When V₃Cr₃Sn₂ in R3̄ (2:2 superlattice) is calculated with HSE06, the volume is 13.9 Å³/atom.
We ran PBEsol on Nb₂SiC in P6₃/mmc and found that its volume is 13.6 Å³/atom.
We ran HSE06 on OsRuAl₄ in Pmc2₁ (1:1 superlattice) and found that its volume is 13.8 Å³/atom.
We ran r2SCAN on ZrHf₂Se in Cmcm and found that its volume is 20.2 Å³/atom.
We ran PET-OMat-S (machine-learned potential) on GdInAl₂ in P4/mmm and found that its volume is 21.7 Å³/atom.
When Mg₂TiVIr₂Zn₂ in Pmn2₁ (2:2 superlattice) is calculated with PBEsol, the volume is 14.5 Å³/atom.
When NaPoSeS in P2/c (2:2 superlattice) is calculated with r2SCAN, the volume is 25.4 Å³/atom.
We ran PBEsol on BaSrNi₆ in R3̄m (1:1 superlattice) and found that its volume is 18.1 Å³/atom.
When CaSb₂O₄ in C2/m is calculated with MACE-MPA-0 (machine-learned potential) (remark: doubtful: it relaxed to a cell whose proportions differ from the given one's by over 8%), the volume is 17.9 Å³/atom.
We ran r2SCAN+rVV10 on CoIr₂Si₂ in P3̄m1 and found that its volume is 13.1 Å³/atom.
We ran HSE06 on Pd₂AlCu in Pmma (4:4 superlattice) and found that its volume is 13.8 Å³/atom.
We ran PBEsol on CeAgOS in P4/nmm and found that its volume is 17.1 Å³/atom.
We ran PET-OMat-S (machine-learned potential) on CuAgCd₁₀ in P4/mmm (1:1 superlattice) and found that its volume is 21.0 Å³/atom.
When cubic inverse perovskite Ca₃GeO is calculated with PBEsol, the volume is 20.4 Å³/atom. In experiments on it, the volume is 21.14 Å³/atom (diffraction).
When cubic CaTiO₃ is calculated with r2SCAN, the volume is 11.5 Å³/atom. Experimentally, CaTiO3 (Pnma) has a volume of 11.18 Å³/atom (diffraction).
When NbMo3 in P4/mmm is calculated with optB86b-vdW, the volume is 16.1 Å³/atom.
We ran PBEsol on AgInSeTe in R3m and found that its volume is 30.4 Å³/atom.
We ran PET-OMat-S (machine-learned potential) on Mg₂Rh₂Ga₃ in C2/m and found that its volume is 17.1 Å³/atom.
We ran HSE06 on MgAs₂ in I4₁22 and found that its volume is 24.0 Å³/atom.
We ran rev-vdW-DF2 on TiVMo2Se4Te4 in P3m1 (1 + 1 superlattice) and found that its volume is 23.0 Å³/atom.
We ran rev-vdW-DF2 on AgAuP₂O₄ in Pm (1:1 superlattice) and found that its volume is 15.3 Å³/atom.
When tetragonal rutile SnO₂ is calculated with MACE-MPA-0 (machine-learned potential), the volume is 12.5 Å³/atom. In experiments on it, the volume is 11.91 Å³/atom (diffraction).
When LiPd4In in F-43m is calculated with r2SCAN, the volume is 16.9 Å³/atom.
We ran PBEsol on post-perovskite NaZnF3 in Cmcm and found that its volume is 11.4 Å³/atom. In the lab, NaZnF3 (Pnma) shows a volume of 11.72 Å³/atom (293 K, diffraction).
We ran PBEsol on Co2ZrSiGe in Cmmm (1 + 1 superlattice) and found that its volume is 13.7 Å³/atom.
We ran PET-MAD-S 1.6 (machine-learned potential) on Zr₂SiGe in P2₁/c (2:2 superlattice) and found that its volume is 18.3 Å³/atom.
When ScCoBC in Pmm2 (3 + 3 superlattice) is calculated with HISS, the volume is 10.8 Å³/atom.
When NaCaCl3 in R3c is calculated with r2SCAN, the volume is 26.2 Å³/atom.
When RuSn₂ in I4/mcm is calculated with MACE-MPA-0 (machine-learned potential), the volume is 19.8 Å³/atom. When it is measured, the volume is 19.37 Å³/atom (diffraction).
When AlTe in P6₃/mmc is calculated with PBEsol, the volume is 24.4 Å³/atom.
When CsRbZn₂Sb₂ in P3̄m1 is calculated with PBEsol, the volume is 33.7 Å³/atom.
When Ta₃Nb₃Te₂ in R32 (1:1 superlattice) is calculated with HSE06, the volume is 18.1 Å³/atom.